| crystal | symmetry | case | theory | remark | result | expt. |
|---|---|---|---|---|---|---|
| orthorhombic HfTa2Ge6 | C222, No. 21 | (001) surface, 13.7 Å film | DFT-r2SCAN | - | density of states within about 0.2 eV of the Fermi level 0.516 states/eV per atom | - |
| monoclinic Ag3In2BiO6 | C2/m, No. 12 | - | DFT-PBEsol | - | mean distance from In to its 6 nearest neighbours 2.193 Å; mean distance from Bi to its 6 nearest neighbours 2.350 Å | - |
| AlAs | - | (110) film, about 12 Å thick, with Sb for the outermost As | PBE0@PBE | - | electron affinity 3.7 eV | - |
| rutile ruthenia | - | neutral Ru monovacancy (VRu), 24-atom cell, O-rich | DFT-PBE | doubtful: it includes the strain energy of another functional's geometry | defect formation energy -0.2 eV | - |
| monoclinic Ga4P3As | Cm, No. 8 | - | DFT-PBEsol | - | mean electronic relative permittivity 11.29; long-wavelength refractive index (mean over directions) 3.361 | - |
| rhombohedral Hg4ZnSe5 | R3m, No. 160 | (11-20) surface, 6.5 Å film | revTPSS | - | calculated smallest direct gap 0.960 eV | - |
| SbTaS2Se2 | P-6m2 | neutral Sb-on-Se antisite, 24-atom cell | PBE+D3(BJ) | - | density of states within about 0.4 eV of the Fermi level 0.316 states/eV per atom | - |
| Sn2SeS3 | - | neutral S vacancy in a sheet, 36-atom cell | DFT-PBEsol | - | calculated gap between filled and empty levels 0.423 eV | - |
| monoclinic Ti3Nb2CN4 | Cm, No. 8 | - | DFT-r2SCAN | - | density of states within about 0.4 eV of the Fermi level 0.383 states/eV per atom | - |
| hexagonal cadmium(II) selenide | - | - | DFT-HSE06 | - | calculated band gap 1.6 eV | band gap 1.75 eV (298 K) |
| monoclinic SnPb2CGe2 | C2, No. 5 | - | PET-OMAD-S (machine-learned potential) | - | volume 26 Å³/atom | - |
| C | - | P substituting for C in a sheet, 1.39% P | DFT-r2SCAN | doubtful | work function 4.2 eV | - |
| CoCuSi4 | R-3m | (11-20) surface, 7.8 Å film | DFT-r2SCAN | doubtful: it includes the strain energy of another functional's geometry | surface energy 1.3 J/m2 | - |
| beta-indium(II) selenide | P6_3/mmc, No. 194 | 2D form, 3 layers | PBE+D3 | - | ionization energy 5.5 eV | - |
| rhombohedral SnGe | R-3m, No. 166 | (0001) surface, 7.2 Å film, hydrogen-capped | DFT-r2SCAN | - | electron affinity 4.5 eV | - |
| trigonal Cd3ZnSe4 | P3m1, No. 156 | (11-20) surface, 8.4 Å film | DFT-PBEsol | - | ionization energy 5.8 eV | - |
| Ca2Zr2SO5 | Pmn21 | - | DFT-PBE | - | energy of formation -3.0 eV/atom | - |
| HfTe2 | P-3m1 | sheet, 5 layers | PBE+D3(BJ) | - | density of states within about 0.2 eV of the Fermi level 0.288 states/eV per atom | - |
| NiO8Cl2 | R-3 | sheet, 1 layer | LDA+U | - | calculated band gap 3.3 eV | - |
| Zr2CSn MAX phase | P63/mmc | (11-20) surface, 8.4 Å film | DFT-r2SCAN | - | density of states within about 0.2 eV of the Fermi level 0.461 states/eV per atom | - |
| cubic tungstia (WO3) | Pm-3m, No. 221 | N dopant on an O site (NO), 16.7% N | DFT-r2SCAN | doubtful | largest spin moment on one atom 0.598 μB | - |
| Ni2B | I4/mcm | - | DFT-r2SCAN | - | volume 9 Å³/atom | volume 8.82 Å³/atom (diffraction) |
| hexagonal trisilver arsenide (Ag3As) | P6_3/mmc, No. 194 | neutral As self-interstitial (As_{i}), 24-atom cell, Ag-rich | DFT-PBE | - | defect formation energy 1.3 eV | - |
| monoclinic WMoS2Te2 | Cm, No. 8 | 2D form, 1 layer | r2SCAN+D3(BJ) | - | electron affinity 3.8 eV | - |
| 3C-aluminium nitride | - | (110) surface, 7.7 Å film | RPBE | - | electron affinity 2.9 eV | AlN (phase not stated): electron affinity 1.9 eV (clean surface, approximate) |
| rhombohedral niobium(IV) sulfide (NbS2) | R-3m, No. 166 | 2D form, 3 layers | r2SCAN+rVV10 | - | work function 5.5 eV | - |
| tetragonal diiron arsenide (Fe2As) | P4/nmm, No. 129 | (100) surface, 8.9 Å film | DFT-PBEsol | - | work function 4.7 eV | - |
| rhombohedral ZnHgSTe | R3m, No. 160 | As dopant on a Te site (AsTe), 14.3% As | DFT-PBE | - | lattice constant a 4.263 Å; lattice constant c 20.96 Å; mean distance from the doped site to its 4 nearest neighbours 2.474 Å; change in volume per atom -1.868 % | - |
| CaGa2C2 | P2/m | (110) surface, 10.2 Å film | DFT-PBEsol | doubtful: it includes the strain energy of another functional's geometry | surface energy 0.2 J/m2 | - |
| marcasite FeS2 | Pnnm | neutral Fe-on-S antisite, under +2% of biaxial strain in the (001) plane, 24-atom cell, Fe-rich | DFT-PBE | - | defect formation energy 1.8 eV | - |
| Pd2Si | P-62m | Al substituting for Si (site 2 of 2), 11.1% Al | DFT-PBEsol | - | lattice constant a 6.489 Å; lattice constant c 3.444 Å; mean distance from the doped site to its 9 nearest neighbours 2.506 Å; change in volume per atom 0.503 % | - |
| tetragonal manganese disilicide (MnSi2) | I4/mcm, No. 140 | - | PW91 | doubtful: it includes the strain energy of another functional's geometry | energy of formation -0.2 eV/atom | - |